Calculated properties

Ti2NbAl9 (space group C2/m)
functional: PBE
remark: doubtful: it relaxed to a cell whose proportions differ from the given one's by over 8%
average DOS within approximately ±0.4 eV of the Fermi level: 0.368 states/eV per atom

ordered Ge1.5Si1.5N4 (space group Cc)
functional: SevenNet-0 (machine-learned potential)
Hill-averaged shear modulus GH: 98.62 GPa
Young's modulus (Voigt–Reuss–Hill average): 250.6 GPa

Hf-Zr compound Hf5Zr (space group P-6m2)
functional: PET-MAD-S 1.6 (machine-learned potential)
Hill-averaged shear modulus GH: 46.37 GPa
Young's modulus (Voigt–Reuss–Hill average): 117.1 GPa
elastic tensor component C11: 146.6 GPa
elastic tensor component C12: 60.46 GPa
elastic tensor component C13: 33.36 GPa
elastic tensor component C33: 192.1 GPa

beryllium oxide (space group P4_2/mnm), N at the O position, 12.5% N
functional: PBE+D3
theoretical width of the largest electronic gap close to EF: 5.204 eV
theoretical E_LUMO − E_HOMO: 0.000 eV
measured: undoped BeO (wurtzite, P63mc): band gap = 10.63 eV (77 K, direct)

MgHfB4 (magnesium hafnium boride) (space group Pmmm), neutral Mg antisite on the Hf site, 24-atom cell
functional: PBE
average DOS within approximately ±0.4 eV of the Fermi level: 0.178 states/eV per atom

Ge2BiSb3Te8 (space group Pm)
functional: MACE-MPA-0 (machine-learned potential)
Hill-averaged shear modulus GH: 9.54 GPa
Young's modulus (Voigt–Reuss–Hill average): 26.47 GPa
Poisson's ratio (Voigt–Reuss–Hill average): 0.387
aggregate compressional wave velocity VP: 2.780 km/s
S-wave velocity of the polycrystalline material: 1.195 km/s
elastic-constant Debye temperature TD: 128.1 K

IrNi2CuPtAl5 (space group Cm)
functional: PBEsol
formation energy from the elements: -0.63 eV atom⁻¹

C54-titanium disilicide, (100) surface plane, 3.6 Å film
functional: PBEsol
average nearest-neighbor distance ⟨dNN⟩: 2.447 Å
separation of the film's two opposite outermost atomic planes: 2.217 Å
minimum distance between any two atoms: 2.433 Å

ordered LiAl0.25Ga0.75C (space group P-43m)
functional: PBEsol
remark: doubtful
average high-frequency dielectric constant: 8.388
directionally averaged long-wavelength refractive index: 2.896

GeSiCSn (space group R3m)
functional: SevenNet-0 (machine-learned potential)
formation energy from the elements: 0.40 eV atom⁻¹

ordered Zr0.5Hf0.5N (space group P4/mmm)
functional: PET-OMAD-S (machine-learned potential)
formation energy from the elements: -1.96 eV atom⁻¹

hafnium silicate (space group Cmmm), (010) surface plane, 6.6 Å film
functional: PBEsol
E_vac − E_CBM: 5.35 eV

aluminum niobate (space group Pbcn)
functional: MACE-MPA-0 (machine-learned potential)
mean atomic volume: 10.5 Å^3/atom

WZ aluminum arsenide, (11-20) surface plane, 12.0 Å film
functional: WC
remark: doubtful: it includes the strain energy of another functional's geometry
surface formation energy: 0.76 J m-2

Li-Au-Sn compound LiAuSn2 (space group P-3m1)
functional: PET-OMat-S (machine-learned potential)
remark: without LO-TO splitting
highest Γ-point phonon frequency: 353 cm⁻¹

WTaSeTe3 (space group Pm)
functional: r²SCAN
remark: doubtful: it includes the strain energy of another functional's geometry
formation energy from the elements: -0.31 eV atom⁻¹

Mn-Au compound MnAu2 (space group I4/mmm)
functional: vdW-DF-cx
average DOS within approximately ±0.4 eV of the Fermi level: 0.358 states/eV per atom
DOS spin polarization near EF: -7.89 %
maximum site-projected spin moment: 3.982 Bohr magnetons
measured: ordered moment = 3 μB (CaC2 type, for Mn)

LaRuSi3 (lanthanum ruthenium silicide) (space group I4mm), (100) surface plane, 8.5 Å film
functional: r²SCAN
workfunction: 3.97 eV

MgCdZnO3 (magnesium cadmium zinc oxide) (space group P3m1), (11-20) surface plane, 5.0 Å film
functional: PBE
IP: 5.57 eV

In2SeS (space group R3m)
functional: PET-OMAD-S+D3(BJ) (machine-learned potential)
minimum optical phonon frequency ω_min at the Γ point (imaginary modes negative): 39.92 cm⁻¹

ordered InGa0.5Al0.5O3 (space group R-3), (11-20) surface plane, 5.3 Å film
functional: HSE06@PBE
E_vac − E_CBM: 4.53 eV

CuBiOTe (space group P4/nmm), (100) surface, 4.0 Å film
functional: r²SCAN
surface formation energy: 0.32 J m-2

ordered Cd0.5Hg0.5Se0.25Te0.75 (space group P3m1), (11-20) surface plane, 6.8 Å film
functional: PBEsol
E_vac − E_CBM: 4.08 eV

MoSSe, atomically thin sheet
functional: HSE06@PBE
IP: 5.71 eV

HfNbS4, neutral Nb-on-Hf antisite in a sheet, under +1% of biaxial strain in its plane, 36-atom cell, from the pure elements
functional: PBEsol
defect formation energy: 1.22 eV

AgTlSe (silver thallium selenide) (space group Pnma), (010) surface plane, 9.4 Å film
functional: HSE06@PBE
E_vac − E_CBM: 3.50 eV

A15 AlV3, Cd at the Al position, 1 in 8
functional: TPSS
average DOS within approximately ±0.4 eV of the Fermi level: 1.404 states/eV per atom
maximum site-projected spin moment: 0.001 Bohr magnetons

ordered Ge0.7Si0.3 (space group Cm), B at the Si position (site 2 of 3), 1 in 9
functional: PET-OMat-S (machine-learned potential)
energy of substitution: 0.83 eV

Nb2CN (space group R-3m), (11-20) surface, 7.8 Å film
functional: PBE
remark: doubtful: it includes the strain energy of another functional's geometry
surface formation energy: 2.63 J m-2

bcc iron (space group Im-3m), (110) surface plane, 4.0 Å film
functional: BLYP
surface formation energy: 2.00 J m-2
measured: Fe (bcc, Im-3m): mean surface energy = 2.1 J/m²

lanthanum copper oxyselenide (space group P4/nmm)
functional: rVV10
theoretical direct band gap: 1.461 eV
measured: band gap = 2.8 eV (direct)

mercuric sulfate (space group Pmn2_1), (100) surface plane, 9.8 Å film
functional: HSEsol
theoretical electronic band gap: 3.07 eV
measured: bulk HgSO4 (Pmn21): band gap = 4.13 eV (298 K, UV-Vis-NIR transmittance)